Al4SbAs3 in P3m1 by RPBE+D3 => average volume per atom 24.8 Å³ per atom
Hf<sub>2</sub>ZrGeO<sub>8</sub> in Cm, on the lattice of Hf2TiGeO8 by DFT (PBEsol) (remark: doubtful) => directionally averaged hole effective mass (harmonic mean) 4.460 m0
MgZn2O3 in Cm by PBEsol+D3 => computed minimum vertical band gap 1.296 eV; vs experiment: MgZn2O3 (alloy, P63mc): band gap 3.99 eV (film, optical transmission)
LiV<sub>2</sub>O<sub>4</sub> in P2<sub>1</sub>/m by DFT (PBEsol) => density of electronic states g(E) within roughly 0.4 eV on either side of the Fermi level 0.519 states/eV per atom, spin polarization near the Fermi level 84.16 %, maximum site-projected spin moment 1.237 μB
sudburyite (palladium antimonide), on the lattice of TiSb by DFT-LDA => density of electronic states g(E) within roughly 0.2 eV on either side of the Fermi level 0.457 states/eV per atom, average Fermi velocity 8.184 10⁵ m/s
RuCo<sub>3</sub>Si<sub>4</sub> in R3, +4.5% shear strain between [0001] and [1-100] by DFT (PBE) => net magnetic moment μ 0.07 μB per atom
rhombohedral BiFeO3 in R3c, -3% biaxial strain in the (10-10) plane by DFT (PBE) (remark: not the ground state) => lattice constant c 13.46 Å, density 8.671 g cm⁻³, average nearest-neighbor distance 2.047 Å, longest center-to-vertex distance in the Bi coordination polyhedron 2.502 Å, (10-10) out-of-plane strain 2.494 %; vs experiment: unstrained BiFeO3 (rhombohedral R3c perovskite): a = 5.58, c = 13.9 Å (298 K, hexagonal axes); unstrained BiFeO3 (perovskite, R3c): density 8.331 g/cm³ (from unit-cell volume)
Pb<sub>4</sub>S<sub>2</sub>SeTe in Pm by rev-vdW-DF2 (remark: doubtful) => directionally averaged hole effective mass (harmonic mean) 0.299 m0
ReMo$_3$S$_6$Se$_2$ in Cm, No. 8, -1.5% biaxial strain in the (100) plane by PBE+D3(BJ) => average volume per atom 17.3 Å³ per atom
HfZr<sub>3</sub>O<sub>8</sub> in P-4m2 by DFT (PBEsol) => lattice constant a 3.580 Å, lattice constant c 10.34 Å, density 7.272 g cm⁻³, average nearest-neighbor distance 2.072 Å, shortest Zr–neighbor distance in the first coordination shell 2.073 Å, longest center-to-vertex distance in the Zr coordination polyhedron 2.074 Å
TaWMoS<sub>6</sub>, 2D sheet by rev-vdW-DF2 => density of electronic states g(E) within roughly 0.2 eV on either side of the Fermi level 0.308 states/eV per atom
MoNbS<sub>4</sub>, 2D sheet by DFT (PBEsol) => density of electronic states g(E) within roughly 0.2 eV on either side of the Fermi level 0.489 states/eV per atom
Al<sub>6</sub>Se<sub>5</sub>S, 2D sheet by PBE0@PBE => computed minimum vertical band gap 3.454 eV
Sc<sub>7</sub>InN<sub>8</sub> in P2/m, +1.5% biaxial strain in the (001) plane by PET-OMat-S+D3(BJ) (machine-learned potential) => average volume per atom 11.7 Å³ per atom
SnPb<sub>3</sub>Te<sub>4</sub> in R3m by DFT (r2SCAN) (remark: without LO-TO splitting) => highest Γ-point phonon frequency 79 cm^-1; vs experiment: Sn0.25Pb0.75Te (alloy, Fm-3m): highest zone-centre phonon 35.7 cm⁻¹ (film, 300 K, infrared reflectivity)
Sc<sub>4</sub>InN<sub>5</sub> in Immm, -1.5% biaxial strain in the (001) plane by DFT (r2SCAN) => lattice constant a 3.170 Å, b 4.475 Å, lattice constant c 16.16 Å, density 5.283 g cm⁻³, average nearest-neighbor distance 2.227 Å, shortest N–neighbor distance in the first coordination shell 2.210 Å
Sn<sub>3</sub>NiTe<sub>4</sub> in R3m by rev-vdW-DF2 => density of electronic states g(E) within roughly 0.2 eV on either side of the Fermi level 0.563 states/eV per atom
rock-salt RbBr in Fm-3m, -1.5% biaxial strain in the (110) plane by DFT (PBE) => average volume per atom 42.4 Å³ per atom; vs experiment: unstrained RbBr (Fm-3m): volume 40.65 Å³/atom (diffraction)
Ge2BiInS5 in P3m1 by r2SCAN+rVV10 => density 5.145 g cm⁻³, average nearest-neighbor distance 2.597 Å, lattice constant a 3.830 Å, lattice constant c 31.98 Å, Bi-site bond length averaged over the 6 nearest neighbours 2.842 Å
Ge (germanium) in Ia-3, -3% biaxial strain in the (111) plane by WC => density of electronic states g(E) within roughly 0.2 eV on either side of the Fermi level 0.215 states/eV per atom
PtPd2NiSi4 in Pm by PET-OMat-S (machine-learned potential) => Hill shear modulus 59.05 GPa, E<sub>Hill</sub> 157.2 GPa
Cd2MgZnS2Se2 in Fmm2 by DFT (PBE) => average volume per atom 25.5 Å³ per atom
Al4TeSeS2 in Pm, no. 6 by PET-OMat-S (machine-learned potential) => K<sub>0</sub> 33 GPa
YLuSi<sub>2</sub>O<sub>7</sub> in C2/m, -1.5% biaxial strain in the (100) plane by HSE06@PBE => computed band gap 6.78 eV
ZnNi<sub>3</sub>O<sub>4</sub> in R-3m by vdW-DF (remark: doubtful) => directionally averaged hole effective mass (harmonic mean) 1.529 m0
Cu<sub>2</sub>SSe in P4mm by rev-vdW-DF2 => E<sub>f</sub> -0.12 eV/atom
Li<sub>3</sub>Cu<sub>3</sub>PAs in P3m1 by PET-OMat-S (machine-learned potential) => C11 122.6 GPa, C12 64.78 GPa, C13 18.30 GPa, C33 126.8 GPa, C44 -24.18 GPa
TaNbCN in P4/mmm, +1.2% biaxial strain in the (001) plane by DFT (r2SCAN) => density of electronic states g(E) within roughly 0.2 eV on either side of the Fermi level 0.395 states/eV per atom, average Fermi velocity 8.885 10⁵ m/s, elastic strain energy 7.394 meV/atom, mean in-plane stress σ<sub>∥</sub> (positive = tensile) 9.085 GPa
tetragonal lead titanate by DFT-LDA => average volume per atom 12.1 Å³ per atom; vs experiment: volume 12.63 Å³/atom (diffraction)
ZrVCSn in P3m1 by DFT-LDA => E<sub>f</sub> 0.89 eV/atom
HgZnC2O6 in R-3 by MACE-MPA-0 (machine-learned potential) => Hill shear modulus 23.75 GPa, E<sub>Hill</sub> 66.02 GPa, C11 167.0 GPa, C12 103.9 GPa, C13 67.56 GPa, C33 118.7 GPa
NbTi3O8 in C2/m by MACE-MPA-0 (machine-learned potential) => average volume per atom 11.2 Å³ per atom